Crystal; Space group; Functional; Remark; V/N [Å³/atom]; measured
Hf2Zr2FeNiAs2; Pm, no. 6; GGA-PBEsol; -; 17.0; -
Ti3Al; Pmmn, no. 59; r²SCAN; -; 16.6; Ti3Al (P63/mmc): volume 16.72 Å³/atom (300 K, diffraction)
TaPtZn2; P4mm, no. 99; r2SCAN+rVV10+SOC; -; 14.8; -
HgGeS; P3m1, no. 156; GGA-PBEsol; -; 24.4; -
Ca2ZnO3; Cmc21, no. 36; r²SCAN; -; 14.7; -
spinel MnNi2O4; -; PET-OMat-S (machine-learned potential); -; 10.6; -
Sc5Ga2N7; C2/m; r²SCAN; -; 10.9; -
ordered Ta0.75Nb0.25PtSi; Pm, no. 6; PET-OMat-S (machine-learned potential); -; 15.3; -
ordered Hf1.5Ti1.5Si2; Amm2, no. 38; SOGGA; -; 16.1; -
LuCuIn; P-62m, no. 189; r²SCAN; -; 19.9; -
MgBeSe2; Cm, no. 8; r2SCAN+D3(BJ)-ATM; -; 21.1; -
Bi4Se3S5; Cm; rev-vdW-DF2; -; 25.4; -
ScSH; P-6m2, no. 187; r²SCAN; -; 12.5; -
ordered Al0.5Ga1.5Te5; P1, no. 1; PET-OMAD-S+D3(BJ) (machine-learned potential); -; 28.2; -
WO3; R-3c; r²SCAN; doubtful: two programs disagree under PBEsol; 13.1; WO3 (P21/c): volume 13.22 Å³/atom (diffraction)
ScNiAl5; P4/mmm, no. 123; GGA-PBEsol; -; 15.9; -
Sc5Ru; P-1; BEEF-vdW; -; 22.0; -
NbVRu2; P4/mmm, no. 123; PET-MAD-S 1.6 (machine-learned potential); -; 14.7; -
ordered Mg0.5Cd0.5S0.75Te0.25; P3m1, no. 156; HSE; -; 26.4; -
TiTa5W6; Immm, no. 71; MACE-MPA-0 (machine-learned potential); -; 17.0; -
Co2Pd3Ni4; C2/m; PET-OMat-S (machine-learned potential); -; 12.4; -
Sc2MoSi2; P4/mbm, no. 127; SevenNet-0 (machine-learned potential); -; 17.2; -
Mn3Al; Pm-3m; GGA-PBEsol; -; 11.6; -
ZnCd4Se2Te3; Cm; GGA-PBEsol; -; 30.3; -
MgZnO2; P4/nmm; r²SCAN; -; 9.5; -
TiNiCu2; P4/nmm, no. 129; EAM (force field); doubtful: it relaxed to a cell whose proportions differ from the given one's by over 8%; 13.3; -
CdI2-type SiS2; P-3m1; LDA; -; 17.4; SiS2 (I-42d): volume 21.34 Å³/atom (diffraction)
La2Au2Cu3Pt; Cm, no. 8; GGA-PBEsol; -; 19.2; -
Pb4SnSe3TeS; Pm, no. 6; GGA-PBEsol; -; 28.6; -
In3Ga2Te5; I4/mmm; PET-OMat-S (machine-learned potential); -; 29.3; -
ordered RbCl0.2I0.8; Immm, no. 71; PET-OMat-S (machine-learned potential); -; 49.5; -
HfLi4Hg; C2/m, no. 12; r²SCAN; -; 18.7; -